Simulation summary

## lautite (CuAsS) (Pnma), (010) surface, 3.8 Å film
LDA results
vacuum work function: 5.1 eV

## MgPbO2 (P4mm, No. 99), freestanding sheet, 2-layer
r²SCAN+rVV10 results
electron affinity: 2.0 eV

## BiCuSeO (P4/nmm, No. 129)
PET-OMat-S (machine-learned potential) results
atomic volume: 18 Å³ per atom

## HgIn2Se4 (C2)
r2SCAN results
atomic volume: 29 Å³ per atom
experiment: HgIn2Se4 (I-4): volume 28.00 Å³/atom (diffraction)

## hexagonal gadolinium oxide (P-3m1, No. 164)
LDA results
largest on-site spin moment: 6.778 μB

## Hf2ZrSe3Te3 (P3m1, No. 156)
PBE+D3(BJ) results
c33: 47.28 GPa
c44: 17.05 GPa
Poisson's ratio (Hill): 0.205

## W2CoPtP2 (Pmn2_1, No. 31), (1 0 0) face, 7.9 Å thick
PBEsol results
calculated energy band gap: 0.0 eV

## L12 AgAu3 (Pm-3m)
PBE results
bulk modulus B: 127 GPa

## ThNi2 (Fd-3m), neutral B interstitial, 24-atom cell, Th-rich
PBEsol results
formation energy E_f: 0.5 eV

## Be3ZnS2Se2 (R3m, No. 160), (11-20) face, 9.0 Å thick
WC results
electron affinity: 3.9 eV

## ordered In0.5Ga0.5N (Cm, No. 8), (0 1 0) face, 6.7 Å thick
r²SCAN+D3(BJ) results
valence band maximum below the vacuum level: 5.7 eV

## Co10AgPd3 (Pm, No. 6)
PBE results
atomic volume: 13 Å³ per atom

## ScGaO3 (Cm, No. 8)
PBE results
average bond length from Ga to its 4 closest atoms: 1.960 angstrom

## Mg2Zn5O7 (R3m), Y substituting for Mg (site 2 of 2), 1 in 6
PBE results
substitutional energy: -0.6 eV

## silica, (100) thin film, about 8 Å thick, with sulfur in place of the outermost oxygen
LDA results
calculated energy band gap: 4.7 eV

## Hf2TiGeO8 (P2, No. 3)
PBE+U results
atomic volume: 13 Å³ per atom

## ordered Ga0.5Al0.5P (P3m1, No. 156), (11-20) face, 5.8 Å thick
PBEsol results
valence band maximum below the vacuum level: 5.7 eV

## lanthanum orthoantimonate (Pbcn, No. 60), (0 0 1) face, 7.7 Å thick
PBE+D3 results
specific surface energy: 1.3 J/m^2

## cubic Rb2KCrF6
MACE-MPA-0 (machine-learned potential) results
atomic volume: 19 Å³ per atom
experiment: volume 17.14 Å³/atom (diffraction)

## MoWSe3Te, freestanding sheet
PBE results
remark: doubtful
electron affinity: 3.5 eV

## brucite MgH2O2 (P-3m1, No. 164), freestanding sheet, 2-layer
MACE-MPA-0+D3(BJ) (machine-learned potential) results
cleavage energy E_cl: 0.5 J/m^2

## IrNi2Au (Pmmm, No. 47)
PET-OMat-S (machine-learned potential) results
remark: without LO-TO splitting
highest-frequency Γ mode without LO–TO splitting: 228 cm^-1

## SnSi4Ge4C (Cm, No. 8)
GFN1-xTB (tight binding) results
calculated energy band gap: 0.0 eV

## MgGa2SnN4 (Pm)
MACE-MPA-0 (machine-learned potential) results
formation energy: -0.4 eV atom⁻¹